| compound | symmetry | case | lab value | method | remark | cell volume per atom [Å^3/atom] |
|---|---|---|---|---|---|---|
| Ag1 B1 Si1 | P63/mmc, hexagonal | - | - | MACE-MPA-0 (machine-learned potential) | doubtful: it relaxed to a cell whose proportions differ from the given one's by over 8% | 14.2 |
| SnSi2Ge3 | P3m1 | - | - | PET-OMat-S (machine-learned potential) | - | 24.4 |
| N2 W1 Zr1 | P4/mmm, tetragonal | at p = 4.5 GPa | - | PET-OMat-S (machine-learned potential) | - | 11.0 |
| Al2 Ga3 In1 N6 | Cm, monoclinic | -1.5% biaxial strain parallel to (010) | - | PET-OMat-S (machine-learned potential) | - | 11.8 |
| As1 Bi3 O7 | P-1, triclinic | -0.5% biaxial strain parallel to (001) | - | SevenNet-l3i5 (machine-learned potential) | - | 14.5 |
| Cs2LuTa2O8 | P4/mmm | - | - | PBE | - | 17.7 |
| CsPbI3 (cesium lead triiodide) | I4/mcm, tetragonal | - | CsPbI3 (Pnma): volume 44.39 Å³/atom (293 K, diffraction) | PBEsol | - | 47.1 |
| antiperovskite Ca3NBi | - | - | volume 23.36 Å³/atom (diffraction) | LDA | - | 22.0 |
| O6 Pb2 Ta1 Ti1 | P4/mmm, tetragonal | +0.8% axial strain in the [110] direction | - | LDA | - | 12.4 |
| ZnO (zinc oxide) | P6422, hexagonal | - | ZnO (P63mc): volume 11.80 Å³/atom (diffraction) | PBE | - | 11.1 |
| Ni5 Pt1 | Cmmm, orthorhombic | -2% axial strain in the [001] direction | - | PBE | - | 11.7 |
| Cl6 Ni1 Rb2 Zn1 | P-3m1, trigonal | - | - | PBEsol | - | 24.5 |
| Hf1 O6 Pb1 Sc2 | P4/mmm, tetragonal | - | - | SevenNet-0 (machine-learned potential) | - | 12.9 |
| WS2 (tungsten disulfide) | P42/mnm, tetragonal | - | WS2 (R3m): volume 17.74 Å³/atom (diffraction) | GFN1-xTB (tight binding) | - | 18.7 |
| K2CO3 (dipotassium carbonate) | P63/mmc, hexagonal | -1.5% axial strain in the [0001] direction | unstrained K2CO3 (P21/c): volume 15.71 Å³/atom (diffraction) | PBE | - | 17.1 |
| TaSe4 | P4/mcc | - | - | PBEsol | - | 22.1 |
| Pb1 Sb1 | P-6m2, hexagonal | - | - | LDA | - | 27.5 |
| Cl1 Li1 O6 Pt1 | P312, trigonal | - | - | PBE | - | 11.0 |
| Ga3 O6 Sc1 | Cm, monoclinic | - | - | SevenNet-l3i5 (machine-learned potential) | - | 11.6 |
| As1 Ge1 Ni1 | F-43m, cubic | - | - | LDA | - | 15.4 |
| Ag3Cu3Sn2 | Pm | - | - | PBEsol | - | 16.1 |
| RuCo2NiSi8 | Cmmm | at 10 GPa | - | PBEsol | - | 12.5 |
| B2 N1 P1 | R3m, rhombohedral | -1.6% biaxial strain parallel to (0001) | - | PET-OMAD-S (machine-learned potential) | - | 8.4 |
| Co3 Ta1 | R-3m, rhombohedral | - | volume 12.21 Å³/atom (diffraction) | PBEsol | - | 11.5 |
| ScAg2Mg | Fm-3m | -1.2% biaxial strain in the (110) plane | - | PBEsol | - | 18.1 |
| mohite (dicopper tin trisulfide) | - | - | volume 20.11 Å³/atom (diffraction) | PW91 | - | 20.8 |
| Ba2 Cd1 S6 Te1 | I4/m, tetragonal | at p = 1.5 GPa | - | PBEsol | - | 24.9 |
| Ba3 O9 Sn1 Zr2 | P4/mmm, tetragonal | at p = 4 GPa | - | PBE | - | 14.6 |
| Co1 Fe1 Ni2 | Pmmm, orthorhombic | - | - | EAM (force field) | - | 11.1 |
| Ag1 Hf2 | I4/mmm, tetragonal | - | - | CHGNet 0.3.0 (machine-learned potential) | doubtful: it relaxed to a cell whose proportions differ from the given one's by over 8% | 20.5 |
| Ga1 Hg1 O6 Sn2 | R3, rhombohedral | - | - | PBEsol | - | 12.4 |
| Al6 Ni2 Pt1 Rh3 | P4mm, tetragonal | -1.5% biaxial strain parallel to (001) | - | PBEsol | - | 12.9 |